Simulation summary

PtPdIn intermetallic (C2/m), shear strain of +3.6% between the [010] and [001] directions by r2SCAN -> mean distance to the nearest neighbour 2.745 Å, shortest distance from Pd to its first shell of neighbours 2.723 Å, longest distance from Pd to its first shell of neighbours 3.086 Å
GaAl2PSb2 (P3m1), +3.6% biaxial strain parallel to (0001) by PBEsol -> energy relative to the unstrained cell 23.38 meV/atom, mean in-plane stress, positive in tension 3.776 GPa
Cd4BeSeTe4 (R3m) by PET-OMat-S (machine-learned potential) -> lowest optical phonon at the zone centre (negative if imaginary) 21.91 cm⁻¹
BaSiF6 (Fm-3m), +3% biaxial strain parallel to (001) by PBEsol -> lowest optical phonon at the zone centre (negative if imaginary) 39.12 cm⁻¹, mean electronic relative permittivity 1.791, long-wavelength refractive index (mean over directions) 1.338, birefringence (extraordinary less ordinary index) 0.007
hafnium platinum sulfide (Hf2PtS6) (P-3m1) by r2SCAN+D3(BJ) (remark: without LO-TO splitting) -> highest zone-center phonon frequency 341 cm-1
V3IrGeSi3 (R3) by r2SCAN (remark: without LO-TO splitting) -> highest zone-center phonon frequency 437 cm-1
rock-salt CdS (Fm-3m) by PBEsol+D3 -> volume 19.4 Å³/atom; vs measured: CdS (F-43m): volume = 24.81 Å³/atom (diffraction)
BSe (P-3m1) by HSE06+D3 -> volume 16.6 Å³/atom
Li3PSe4 (Pmn21), at 1.5 gigapascals by r2SCAN -> longest distance from P to its first shell of neighbours 2.207 Å, change in volume -4.754 %
BaPt3 intermetallic (R-3m), -3% [11-20] uniaxial strain by HSE06 (remark: without LO-TO splitting) -> highest zone-center phonon frequency 188 cm-1
omega-phase Ti by PET-MAD-S 1.6 (machine-learned potential) -> volume 17.1 Å³/atom; vs measured: Ti (P63/mmc): volume = 17.66 Å³/atom (diffraction)
ZrAgIn2 intermetallic (P4/mmm) by r2SCAN -> phonon-limited resistivity at 300 K 14.8 μΩ cm
delafossite CuInO2 by AM05 -> volume 14.0 Å³/atom; vs measured: volume = 13.60 Å³/atom (diffraction)
In3Al4P4As3 (R3m), at 3 gigapascals by r2SCAN+D4 -> calculated band gap 1.10 eV
indium lutetium scandium oxide (In6LuScO2) (Fm-3m), in the Y6LuScO2 lattice by r2SCAN -> lowest optical phonon at the zone centre (negative if imaginary) -153.8 cm⁻¹
barium selenide (BaSe3) (Cmcm) by LDA -> bulk modulus 25 GPa
CsClF2 (Pnnm) by PBEsol -> mean electronic relative permittivity 2.252, long-wavelength refractive index (mean over directions) 1.501
BaZnOPo (P63mc) by PBEsol -> elastic constant C13 22.35 GPa, elastic constant C33 61.18 GPa, elastic constant C44 19.43 GPa, Poisson's ratio (Hill average) 0.292, longitudinal speed of sound in a polycrystal 3.254 km/s, transverse speed of sound in a polycrystal 1.762 km/s
TiRhNi2 intermetallic (P4/mmm) by r2SCAN -> net magnetic moment 0.18 μB/atom
tetragonal InTe (I4/mcm) by HSE06 -> calculated band gap 0.34 eV; vs measured: band gap = 0.22 eV (polycrystal, optical absorption)
Cu3PSSe3 (Cm) by PET-OMat-S (machine-learned potential) -> lowest optical phonon at the zone centre (negative if imaginary) 64.39 cm⁻¹
palladium gallium oxide (PdGaO2) (R-3m) by SevenNet-0 (machine-learned potential) -> volume 11.7 Å³/atom
CaCdC2N4 (R-3m), 2:2 superlattice by PBEsol -> mean lattice thermal conductivity at 300 K 4.578 W/(m K), lattice thermal conductivity across the c axis at 300 K 5.005 W/(m K), lattice thermal conductivity along the c axis at 300 K 3.724 W/(m K), mean lattice thermal conductivity at 300 K with a single isotope of each element 4.601 W/(m K)
SbInO3 (Pnma) by PBEsol -> static dielectric constant 28.3